Computed values

We ran RPBE on AlB2-type UB₂ and found that its spin moment of U is 0.00 μB.
We ran r2SCAN+D4 on alpha-Sb₂O₃ and found that its formation energy is -1.4 eV/atom. Experimentally, it has a formation enthalpy of -336.8 kcal/mol for Sb4O6 (senarmontite, cubic, 298 K).
We ran HSEsol on WNiBa₂O₆ (Fm-3m) and found that its calculated least direct gap is 4.60 eV. Measurements on it find a band gap of 3.2 eV (powder, UV-visible diffuse reflectance).
When K2Mn(SO4)2·2H2O (P-1) is calculated with LDA, the lattice constant a is 6.337 Å, the lattice constant b is 7.129 Å, the lattice constant c is 10.510 Å, the cell angle α is 72.38 degrees, the cell angle β is 74.46 degrees and the cell angle γ is 69.75 degrees.
We ran BEEF-vdW on alpha-Nb₂C (Pnma) and found that its formation energy is -0.5 eV/atom. Measurements on Nb2C (phase not stated) find a formation enthalpy of -45.4 kcal/mol (298 K).
When distorted inverse spinel VCuLiO₄ is calculated with HSE06+D3 (remark: of the electrons alone, at long wavelengths), the refractive index is 2.06 and the birefringence is 0.205.
We ran revTPSS on CeTe3 (Cmcm) and found that its lattice constant a is 4.385 Å, its lattice constant b is 25.618 Å and its lattice constant c is 4.391 Å. In experiments on CeTe3 (Cmcm), b = 26.02 Å (single crystal, X-ray diffraction, on the paper's own axes).
We ran LDA on cubic perovskite TaKO₃ and found that its isotropic shear modulus is 135 GPa, its isotropic Young's modulus is 335 GPa, its isotropic Poisson's ratio is 0.244, its elastic constant C11 is 490 GPa, its elastic constant C12 is 82.0 GPa and its elastic constant C13 is 82.0 GPa. In experiments on it, the shear modulus is 124 GPa, the Young's modulus is 316 GPa, the Poisson's ratio is 0.27, the C11 is 393.6 GPa and the C12 is 102.7 GPa (cubic perovskite, single crystal, Brillouin scattering).
We ran RPBE on Nb5Ge3 (I4/mcm) and found that its net magnetic moment is 0.0 μB/atom.
When pyrophanite (MnTiO3) (R-3) (on the r2SCAN+U structure) is calculated with G0W0 from r2SCAN, the calculated band gap is 3.3 eV.
When orthorhombic PdSe₂ is calculated with B3LYP (remark: it relaxed far from the starting structure), the formation energy is -0.4 eV/atom.
We ran PBE+D3 on Hf₃Si₂ (P4/mbm) and found that its formation energy is -0.9 eV/atom.
When TlAsS2 (P21/c) (on the r2SCAN+rVV10 structure) is calculated with CAM-B3LYP, the calculated band gap is 4.8 eV. Experiment gives it a band gap of 1.8 eV (lorandite).
When NiCr2O4 (Fd-3m) is calculated with r2SCANh, the bulk modulus is 196 GPa. Experimentally, NiCr2O4 (I41/amd) has a bulk modulus of 183 GPa (powder, 300 K, synchrotron XRD in helium-loaded diamond-anvil cell).
When CsTa3O6(SeO3)2 (P-3m1) is calculated with HSE06, the calculated band gap is 4.2 eV.
We ran LAK, Reuss's bound, as under hydrostatic pressure on PdCrO2 (R-3m) and found that its bulk modulus is 168 GPa.
When hexagonal LaBr₃ is calculated with PET-OMat (a learned potential that was trained on PBE), at its own relaxed structure and not DFT's, the formation energy is -2.0 eV/atom. When LaBr3 (P63/m) is measured, the formation enthalpy is -907.2 kJ/mol.
We ran vdW-DF2 on HgTlCl₃ (Pnma) and found that its formation energy is -1.0 eV/atom.
When α-BiB₃O₆ is calculated with vdW-DF-cx, the lattice constant a is 7.276 Å, the lattice constant b is 4.794 Å, the lattice constant c is 6.512 Å and the cell angle β is 104.43 degrees. Experiment gives it a = 7.116, b = 4.993, c = 6.508 Å (monoclinic, crystal structure from earlier work, on the paper's own axes).
When K3Cu3Th2S7 (Cmcm) is calculated with r2SCAN, the volume is 24 Å³/atom. Measurements on K3Cu3Th2S7 (Pbcn) find a volume of 23.32 Å³/atom (273 K, diffraction).
We ran B3LYP on orthorhombic SnSe (Pnma) and found that its volume is 33 Å³/atom. Experimentally, SnSe (Fm-3m) has a volume of 27.27 Å³/atom (diffraction).
When Zr₂Nd₂O₇ (Fd-3m) is calculated with r2SCAN+D3 (remark: 4f levels left out), the calculated least direct gap is 4.11 eV.
When cubic Ag₃PO₄ is calculated with HSE06, the formation energy is -1.2 eV/atom. Measurements on it find a formation enthalpy of -990 kJ/mol, or -1.28 eV/atom (cubic, 298 K).
We ran G0W0 from r2SCAN, plus r2SCAN's shift by spin-orbit coupling on jalpaite (CuAg₃S₂) (on the r2SCAN structure) and found that its calculated band gap is 0.9 eV. In the lab, it shows a band gap of 1.05 eV (jalpaite, 298 K, direct).
We ran PBE+D3 on thiospinel Cr₂ZnS₄ (remark: D3 may have made this false; the highest of several) and found that its LO phonon at Γ is 379 cm⁻¹.
When La3S4 (I-43d) is calculated with r2SCAN, the volume is 24 Å³/atom. In the lab, La3S4 (I-43d) shows a volume of 23.76 Å³/atom (diffraction).
When full-Heusler MnCo₂Ge is calculated with HSE06, the formation energy is -0.2 eV/atom. In the lab, MnCo2Ge (Fm-3m) shows a formation enthalpy of -127 kJ/mol (give or take 0.031, at 298 K, by direct synthesis calorimetry).
When Ag₂GeS₃ (Cmc2₁) (on the r2SCAN structure) is calculated with PBEsol-1/2, the calculated band gap is 1.5 eV. Measurements on it find an optical gap of 2.04 eV (extrapolated as for an indirect gap, at an unstated temperature, by diffuse reflectance, on a polycrystalline sample).
When Mo₂K₂O₇ (P-1) is calculated with revPBE (remark: it relaxed far from the starting structure), the lattice constant a is 7.493 Å, the lattice constant b is 7.653 Å, the lattice constant c is 7.918 Å, the cell angle α is 76.03 degrees, the cell angle β is 72.04 degrees and the cell angle γ is 87.28 degrees.
When Tl₃PS₄ (Pnma) is calculated with optB86b-vdW, the volume is 27 Å³/atom. Experiment gives Tl3PS4 (Pnma) a volume of 26.53 Å³/atom (diffraction).
We ran B3LYP on L12 ScPt3 (Pm-3m) and found that its volume is 16 Å³/atom. As measured, it has a volume of 15.45 Å³/atom (diffraction).
When rock salt YbS (Fm-3m) is calculated with revPBE+D3, the bulk modulus is 69 GPa. Measurements on YbS (Fm-3m) find a bulk modulus of 72 GPa (powder, high-pressure X-ray diffraction).